First-principles data

formula & space group & case & theory & remark & result & measured \\
\hline
intermetallic CrRu2MgZn & Pmmn, No. 59 & - & PBEsol & - & mean atomic volume 13.8 Å³ per atom & - \\
Cd3Mg3TeS3Se2 & Cm, No. 8 & - & r²SCAN & doubtful & harmonic mean of the directional hole effective masses 0.551 m0 & - \\
MnAu5 & Pmmn & -1.2% biaxial strain in the (100) plane & r²SCAN & - & electronic DOS in a window of about ±0.4 eV centered on the Fermi energy 0.306 states/eV per atom; electron spin polarization in an energy window around EF -24.32 %; largest atomic spin magnetic moment 4.239 μB & - \\
PtHgF6 & R-3 & - & PBEsol & - & εs 6.9 & - \\
Hf8Co4SnSb3 (hafnium cobalt tin antimonide) & Cm, No. 8 & - & r²SCAN & - & electronic DOS in a window of about ±0.4 eV centered on the Fermi energy 0.620 states/eV per atom & - \\
Ag2HgGeSOTe2 & P1, No. 1 & under biaxial strain of -1% in the (001) plane & r²SCAN & doubtful: it relaxed to a cell whose proportions differ from the given one's by over 8% & mean atomic volume 24.1 Å³ per atom & - \\
intermetallic Ru2CoNi4 & Imm2, No. 44 & - & PBEsol & - & net spin moment 0.30 μB/atom & - \\
cubic ZrN & - & - & CHGNet 0.3.0 (machine-learned potential) & - & mean atomic volume 12.3 Å³ per atom & volume 11.99 Å³/atom (diffraction) \\